Calculated properties

Task: estimate the PBEsol result for GeHfCSn (No. 156).
Answer: atomic volume 19.2 Å³/atom

Q: What does PBE give for Ga2AlP3 (No. 21) ((010) biaxial strain, ε = -3%)?
A: The computed band gap is 1.37 eV.

Q: What does SevenNet-0 (machine-learned potential) give for Zr4Co7Ge6 (No. 229)?
A: The atomic volume is 14.5 Å³/atom.

Q: What does r²SCAN give for wurtzite MgO (uniaxially strained by +2.4% along [0001]) (remark: without LO-TO splitting)?
A: The top zone-centre optical mode is 541 cm^-1.
Experiment gives unstrained MgO (rocksalt, Fm-3m) a highest zone-centre phonon of 396.5 cm⁻¹ (single crystal, 295 K, infrared reflectance).

Task: estimate the PBE+U result for K2LiFeO3 (Cmme).
Answer: maximum site-projected spin moment 4.090 μ_B

Task: estimate the SevenNet-0 (machine-learned potential) result for ScYAl2O6 (No. 164).
Answer: wavenumber of the lowest-lying optical phonon at the Brillouin zone centre (negative if imaginary) 120.0 cm^-1

Task: estimate the PBEsol result for Ti2Pt2GeSi (Pmn21) (+1% uniaxial strain along [010]).
Answer: atomic volume 15.0 Å³/atom

Q: What does SevenNet-l3i5+D3(BJ) (machine-learned potential) give for GaAlAsSb (No. 160) (shear strain of +4.5% between the [1-100] and [11-20] directions) (remark: without LO-TO splitting)?
A: The top zone-centre optical mode is 314 cm^-1.

Q: What does PBE+D3(BJ) give for Cd2BiCl (No. 160)?
A: The atomic volume is 34.8 Å³/atom.

Q: What does WC give for WO3 (No. 129)?
A: The computed lowest direct bandgap is 0.549 eV.
Measurements on WO3 (P21/c) find a smallest direct gap of 3.5 eV (direct optical gap, photoelectrochemical).

Task: estimate the r²SCAN result for Ti2PtPdSi4 (No. 6) (uniaxially strained by -2% along [010]).
Answer: density of states N(E) averaged over approximately EF ± 0.2 eV 0.376 states/eV per atom, total energy per atom referenced to zero strain 1.324 meV/atom and uniaxial tensile stress (negative in compression) -1.341 GPa

Q: What does GW (G0W0 from PBEsol) give for In2SeS (No. 160) (pressurized to 6 GPa)?
A: The computed lowest direct bandgap is 1.467 eV.

Q: What does PBEsol+D3(BJ)+SOC give for antifluorite Li2Se?
A: The computed lowest direct bandgap is 3.166 eV.

Task: estimate the HSE06@PBE result for InGa2AlO6 (R3) (+0.5% uniaxial strain along [1-100]).
Answer: computed band gap 4.31 eV

Task: estimate the AM05 result for CdO (No. 216).
Answer: atomic volume 16.4 Å³/atom
As measured, CdO (Fm-3m) has a volume of 12.95 Å³/atom (diffraction).

Task: estimate the PBEsol result for Ru5Si3 (No. 55).
Answer: atomic volume 12.8 Å³/atom